Computed values

formula  space group  system  method  theoretical energy gap [eV]  experimental value
MgCd2SeTe2  P3m1  -2.4% strain along the [1-100] axis, no transverse cell relaxation  HSE06@PBE  1.6  -
Co3NiGeSi3  Pm  using the Pt3NiGeSi3 cell parameters  PW91  0.0  -
Zr2N2O  I4/mmm  under 4.5 GPa  DFT (PBEsol)  1.6  -
ordered Ga0.5Al0.5N  P3m1  (11-20) biaxial strain, ε = -1%  HSE06@PBE  4.3  -
germanous oxide  -  2D form  HSE06@PBE  3.7  -
In3Ga3WO12  R3  -  HSE06@PBE  3.4  -
ordered Hf0.75Zr0.25S0.75Se1.25  P3m1  (0001)-plane biaxial strain: +3.6%, cell clamped out of plane  HSE06@PBE  1.4  -
ordered ZnS0.5Se0.5  P3m1  -  HSE06+D3(BJ)  2.7  -
Y2GeSiO7  Cm  +1.5% strain applied along the [001] axis  r2SCAN meta-GGA  5.0  -
trisodium orthovanadate  I-42m  -  DFT-LDA  3.9  -
HfZrTi2N2  P21  -3.6% biaxial strain in the (010) plane, other dimensions held  DFT-LDA  0.0  -
ordered Cd0.25Zn0.75O  C2/m  -  DFT-LDA  0.5  Cd0.25Zn0.75O (alloy, P63mc): band gap = 2.46 eV (film, near-band-edge luminescence)